Computed values

Within RPBE, rock-salt SnS in Fm-3m is found to have a V/N of 26.0 Å³/atom. Experiment gives it a volume of 24.39 Å³/atom (diffraction).
Ga4AlPAs4 in R3m (-2% biaxial strain in the (0001) plane) was studied in SevenNet-0+D3(BJ) (machine-learned potential), where its E_strained − E_unstrained equals 7.042 meV per atom and its half-trace of the in-plane stress tensor (compression negative) equals -2.549 GPa.
Mg4V6O13 in C2 was studied in PBE+U, where its V/N equals 10.8 Å³/atom.
FeO in P42/mmc was studied in DFT (PBEsol) (remark: not the ground state), where its electronic density of states near the Fermi level (within about 0.2 eV) equals 0.967 states/eV per atom, its average Fermi velocity equals 1.643 10⁵ m/s, its spin polarization around the Fermi energy equals -69.47 % and its maximum spin magnetic moment on a single atom equals 1.983 Bohr magnetons. Experiment gives FeO (Fm-3m) an ordered moment of 4.03 μB (for Fe, for the composition Fe₀.₉₉O, at 8 K, by neutron diffraction, on a powder).
Within PBE0@PBE, ordered Ge0.5Si0.5O2 in Cmmm (+1.5% biaxial strain in the (001) plane) is found to have a calculated energy band gap of 5.10 eV.
Within GW (G₀W₀@PBE), bismoclite (bismuth oxychloride) is found to have a calculated direct gap E_g,dir of 3.760 eV. In the lab, BiOCl (P4/nmm) shows a smallest direct gap of 3.5 eV (298 K, optical absorption).
Within GW (G₀W₀@PBE), rutile germanium dioxide is found to have a calculated direct gap E_g,dir of 2.741 eV. Experiment gives it a band gap of 4.68 eV (rutile, 10 K, optical absorption).
Cd2SnZnO4 in Pmm2 (-1% uniaxial strain along [001]) was studied in PBE+D3(BJ), where its a-axis lattice constant equals 3.573 angstrom, its b lattice parameter equals 7.458 angstrom, its cell length c equals 4.664 angstrom, its ρ equals 6.318 g/cm^3, its mean nearest-neighbour distance equals 2.068 angstrom and its minimum first-shell distance around Cd equals 2.157 angstrom.
Within PET-OMat-S (machine-learned potential), VNbTe5 in Amm2 is found to have a Voigt–Reuss–Hill shear modulus of 13.76 GPa, a Young's modulus E in the Hill approximation of 36.83 GPa, a Poisson's ratio ν_H in the Hill approximation of 0.339, a polycrystalline longitudinal elastic wave velocity v_l of 3.261 km/s, a shear sound speed (polycrystalline) of 1.611 km/s and a Debye characteristic temperature from elastic data of 164.6 K.
A free-standing 2D crystal of TiPBr (+3% uniaxial strain in its plane, at right angles to a shortest lattice vector) was studied in DFT (PBEsol), where its E_strained − E_unstrained equals 10.47 meV per atom and its σ_2D (uniaxial, tensile positive) equals 3.798 N/m.
CoCu in P4/nmm was studied in DFT (PBE), where its polycrystalline longitudinal elastic wave velocity v_l equals 5.352 km/s, its shear sound speed (polycrystalline) equals 2.793 km/s and its Debye characteristic temperature from elastic data equals 412.5 K.
TaWN2 in Imm2 was studied in DFT (PBE), where its electronic density of states near the Fermi level (within about 0.2 eV) equals 0.355 states/eV per atom and its average Fermi velocity equals 5.361 10⁵ m/s.
Ru3Pt2Ni3 in P4mm was studied in DFT (PBEsol), where its calculated energy band gap equals 0.00 eV.
Ni4InBi in F-43m was studied in PET-OMat-S (machine-learned potential), where its V/N equals 14.9 Å³/atom.
cubic rubidium cadmium fluoride in Pm-3m was studied in TPSS, where its average electron effective mass equals 0.44 m_e.
LiAlC in P63/mmc was studied in DFT (PBE), where its K_0 equals 72 GPa.